Computed values

NaScAs₂O₇ [C2], neutral O vacancy (VO) (site 1 of 4), 33-atom cell
functional: RS-DDH
theoretical maximum bandgap in the neighbourhood of the Fermi energy: 5.239 eV
theoretical gap between the highest occupied and lowest unoccupied levels: 5.239 eV

RbAg2PS2Se2 [C2]
functional: DD-r2SCANH
theoretical maximum bandgap in the neighbourhood of the Fermi energy: 2.281 eV
theoretical gap between the highest occupied and lowest unoccupied levels: 2.281 eV

ordered WS₁.₇₅Te₀.₂₅ [Pm]
functional: M06-2X
theoretical maximum bandgap in the neighbourhood of the Fermi energy: 3.223 eV
theoretical gap between the highest occupied and lowest unoccupied levels: 3.223 eV

Cu2MnZrS4 [Fmm2], neutral H interstitial, 32-atom cell
functional: HSE06
theoretical maximum bandgap in the neighbourhood of the Fermi energy: 1.313 eV
theoretical gap between the highest occupied and lowest unoccupied levels: 1.313 eV
net spin magnetic moment per cell: 1 μB
highest spin magnetic moment among all atomic sites: 4.293 μB

Ga₄Al₂P₃As₃ [P4̄m2], Si dopant on a Ga site (SiGa) (site 1 of 2), 1 in 16
functional: r2SCAN
theoretical maximum bandgap in the neighbourhood of the Fermi energy: 1.349 eV
theoretical gap between the highest occupied and lowest unoccupied levels: 0.000 eV

CaAl₂O₄ [P2₁/m], Bi dopant on a Ca site (BiCa), 1 in 4
functional: HSE06
theoretical maximum bandgap in the neighbourhood of the Fermi energy: 2.710 eV
theoretical gap between the highest occupied and lowest unoccupied levels: 1.867 eV
net spin magnetic moment per cell: 1 μB

Ba2ZrSnO6 [P4/mmm]
functional: DSH
theoretical maximum bandgap in the neighbourhood of the Fermi energy: 6.373 eV
theoretical gap between the highest occupied and lowest unoccupied levels: 6.373 eV
measured: BaZr0.5Sn0.5O3 (alloy, Pm-3m): band gap 4.2 eV (UV-vis diffuse reflectance at room temperature)

trirutile NiTa₂O₆, Au dopant on a Ta site (AuTa), 1 in 8
functional: r2SCAN
theoretical maximum bandgap in the neighbourhood of the Fermi energy: 0.854 eV
theoretical gap between the highest occupied and lowest unoccupied levels: 0.854 eV

ordered W₀.₅Mo₀.₅S₀.₅Te₁.₅ [Cm], Sb dopant on a Te site (SbTe) (site 1 of 3), 1 in 12
functional: GAM
remark: doubtful
theoretical maximum bandgap in the neighbourhood of the Fermi energy: 0.362 eV

Cd3ZnS2Se2 [P3m1], Cl substituting for Se (next to 4 Cd), 1 in 8
functional: r2SCAN
theoretical maximum bandgap in the neighbourhood of the Fermi energy: 0.979 eV
theoretical gap between the highest occupied and lowest unoccupied levels: 0.000 eV

ZnGa₂GeO₆ [P3̄m1], N dopant on an O site (NO) (next to 3 Ga), 1 in 24
functional: HSE06
theoretical maximum bandgap in the neighbourhood of the Fermi energy: 0.519 eV
theoretical gap between the highest occupied and lowest unoccupied levels: 0.154 eV
net spin magnetic moment per cell: 1 μB
highest spin magnetic moment among all atomic sites: 0.429 μB

In₅GaP₆ [P2], As dopant on a P site (AsP) (next to 1 Ga and 3 In), 1 in 12
functional: HSE06
theoretical maximum bandgap in the neighbourhood of the Fermi energy: 1.423 eV
theoretical gap between the highest occupied and lowest unoccupied levels: 1.423 eV

ordered Sn₀.₄Ge₀.₆Se₀.₂Te₀.₈ [Cm]
functional: HSE06
theoretical maximum bandgap in the neighbourhood of the Fermi energy: 0.542 eV
theoretical gap between the highest occupied and lowest unoccupied levels: 0.542 eV

IrTe₆I₃ [R3̄c], Br dopant on an I site (BrI), 1 in 12
functional: HSE06+D3
theoretical maximum bandgap in the neighbourhood of the Fermi energy: 1.538 eV
theoretical gap between the highest occupied and lowest unoccupied levels: 1.538 eV

NbVO₅ [Pnma], C dopant on an O site (C_O) (site 3 of 4), 1 in 20
functional: HSE06
theoretical maximum bandgap in the neighbourhood of the Fermi energy: 2.143 eV
theoretical gap between the highest occupied and lowest unoccupied levels: 2.143 eV
net spin magnetic moment per cell: 2 μB
highest spin magnetic moment among all atomic sites: 0.886 μB

stannite Cu₂ZnGeTe₄
functional: HSE06
remark: doubtful
theoretical maximum bandgap in the neighbourhood of the Fermi energy: 0.393 eV

BaSrCa₂Sb₂O [I4mm]
functional: HSE06
theoretical maximum bandgap in the neighbourhood of the Fermi energy: 1.236 eV
theoretical gap between the highest occupied and lowest unoccupied levels: 1.236 eV

Cu₃NbSeTe₃ [R3m], P dopant on a Se site (PSe), 1 in 4
functional: HSE06
theoretical maximum bandgap in the neighbourhood of the Fermi energy: 1.515 eV
theoretical gap between the highest occupied and lowest unoccupied levels: 0.000 eV

Sn6SiO8 [I-4m2], Te substituting for Sn, 1 in 12
functional: ωB97X
theoretical maximum bandgap in the neighbourhood of the Fermi energy: 6.334 eV
theoretical gap between the highest occupied and lowest unoccupied levels: 6.334 eV

PoS [P1]
functional: WC
theoretical maximum bandgap in the neighbourhood of the Fermi energy: 0.405 eV
theoretical gap between the highest occupied and lowest unoccupied levels: 0.405 eV

Hg₂Zn₂OF₆ [Fd3̄m], neutral F vacancy (VF), 44-atom cell
functional: r2SCAN+D4
theoretical maximum bandgap in the neighbourhood of the Fermi energy: 1.117 eV
theoretical gap between the highest occupied and lowest unoccupied levels: 0.000 eV

ordered Hf₀.₅Ti₁.₅SiC₃ [P3m1], neutral C vacancy (VC) (site 4 of 6), 48-atom cell
functional: HSE12s
remark: doubtful: the moment doesn't fit the electron count, so bands are partly filled on this k-mesh
theoretical maximum bandgap in the neighbourhood of the Fermi energy: 0.539 eV
theoretical gap between the highest occupied and lowest unoccupied levels: 0.000 eV
net spin magnetic moment per cell: 1.5 μB
highest spin magnetic moment among all atomic sites: 0.240 μB

Ba3NiSb2O9 [P-3m1], neutral Ni-on-Sb antisite, 30-atom cell
functional: HSE06
remark: doubtful: the moment doesn't fit the electron count, so bands are partly filled on this k-mesh
theoretical maximum bandgap in the neighbourhood of the Fermi energy: 1.335 eV
theoretical gap between the highest occupied and lowest unoccupied levels: 0.000 eV
net spin magnetic moment per cell: 6 μB
highest spin magnetic moment among all atomic sites: 1.708 μB

GaAl₂P₃ [P3m1], neutral Ga vacancy (VGa) (site 2 of 2), 48-atom cell
functional: HSE06
remark: doubtful: the moment doesn't fit the electron count, so bands are partly filled on this k-mesh
theoretical maximum bandgap in the neighbourhood of the Fermi energy: 1.164 eV
theoretical gap between the highest occupied and lowest unoccupied levels: 0.000 eV
net spin magnetic moment per cell: 1.5 μB
highest spin magnetic moment among all atomic sites: 0.306 μB